Simulation summary

β-Y₂NCl₃ (C2/m) (+1.2% axial strain in the [010] direction) was studied in r2SCAN, where its average volume per atom equals 23.0 Å3/atom. Experiment gives unstrained Y2NCl3 (C2/m) a volume of 21.86 Å³/atom (diffraction).
Within rVV10, C16H11BrO (P21/c) is found to have an average volume per atom of 10.3 Å3/atom. Experimentally, C16H11BrO (P21/c) has a volume of 10.64 Å³/atom (153 K, diffraction).
Within r2SCAN, Sc₈AsPBi₆ (Immm) is found to have an a-axis length of 8.241 Å, a b-axis length of 8.343 Å, a c lattice constant of 11.73 Å, a calculated density of 7.081 g/cm^3, a mean NN distance of 2.857 Å and a shortest Bi–X distance (X in the first shell) of 2.935 Å.
La₆CuPdAl₆Si₄ (P6̄2m) was studied in PET-MAD-S 1.6 (machine-learned potential), where its G_VRH equals 26.79 GPa, its Hill Young's modulus EH equals 70.84 GPa, its C11 equals 77.63 GPa, its C12 equals 54.40 GPa, its C13 equals 54.48 GPa and its C33 equals 133.0 GPa.
iron monoboride (P6̄m2) was studied in HSE06, where its N(E) within ~0.2 eV of EF equals 0.272 states/eV per atom and its average vF equals 5.712 10⁵ m/s.
Within MS2, Ba₂HfNbO₆ (Fm3̄m) is found to have a N(E) within ~0.2 eV of EF of 0.231 states/eV per atom.
Ti₅Mo₂ (I4/mmm) was studied in r2SCAN, where its computed energy band gap equals 0.00 eV.
CmSe2 (P4/nmm) was studied in MS-B86bl (remark: doubtful: it includes the strain energy of another functional's geometry), where its formation energy per atom equals -1.46 eV per atom.
Pb₂Zn₂Se₃Te (P3m1) was studied in BEEF-vdW, where its formation energy per atom equals -0.47 eV per atom.
Within PBEsol, Sr2PdH4 (I4/mmm) is found to have a C13 of 23.87 GPa, a C33 of 77.30 GPa, a C44 of 15.83 GPa, a Poisson's ratio (Voigt–Reuss–Hill average) of 0.274, a polycrystalline longitudinal sound velocity of 3.913 km/s and an aggregate shear-wave velocity VS of 2.184 km/s.
CeRhIn (P6̄2m) (under biaxial strain of -1.5% in the (0001) plane) was studied in SOGGA11, where its N(E) within ~0.2 eV of EF equals 1.539 states/eV per atom, its strain-induced change in total energy equals 3.838 meV/atom and its mean biaxial stress (tension positive) equals -1.312 GPa.
AgAu2Pb (Cmc21) was studied in N12 (remark: doubtful), where its N(E) within ~0.2 eV of EF equals 0.365 states/eV per atom.
Within r²SCAN+SOC, Y₂Pt₃PdCd₂ (P3m1) is found to have a formation energy per atom of -0.89 eV per atom.
Within PBEsol, MgGa₂SSe₃ (P1) is found to have an average volume per atom of 24.3 Å3/atom.
Within HSE06@PBE, CsSe₃Cl (R3m) is found to have a computed Eg^dir of 2.134 eV.
Mn₄VFeSi₂N₂ (I422) was studied in PET-OMat-S (machine-learned potential), where its G_VRH equals 93.38 GPa, its Hill Young's modulus EH equals 239.0 GPa, its C11 equals 369.4 GPa, its C12 equals 128.0 GPa, its C13 equals 87.95 GPa and its C33 equals 297.6 GPa.
NbCo₂Si (Fm3̄m) was studied in r2SCAN, where its average volume per atom equals 12.5 Å3/atom.
Al₃PAsSb (P3m1) was studied in PBEsol+D3(BJ), where its computed energy band gap equals 0.36 eV.
C₄H₈N₂S₂ (C2/c) (6 GPa) was studied in r²SCAN+rVV10, where its electron effective mass m* equals 1.60 m0.
Rb2K2ZnP2 (R-3m) (+2.4% uniaxial strain along [1-100]) was studied in PET-OMat-S (machine-learned potential), where its average volume per atom equals 37.6 Å3/atom.
Within r2SCAN, Ta₃Ru₄Zn (R3̄m) (lattice parameters set to V₃Ru₄Zn values) is found to have a N(E) within ~0.2 eV of EF of 0.268 states/eV per atom, a G_VRH of 169.2 GPa, a Hill Young's modulus EH of 450.1 GPa, a C11 of 677.1 GPa, a C12 of 322.0 GPa and a C13 of 321.6 GPa.
high quartz (silica) was studied in LDA (remark: doubtful: it includes the strain energy of another functional's geometry), where its relative energy vs. the P1 polymorph equals -43.43 meV/atom.
Within PET-OMAD-S+D3(BJ) (machine-learned potential), CdGaAlSe2TeS (P1) is found to have an incompressibility of 40 GPa.
BaNiCu2 (R3m) was studied in LAK, where its N(E) within ~0.2 eV of EF equals 0.550 states/eV per atom and its average vF equals 5.067 10⁵ m/s.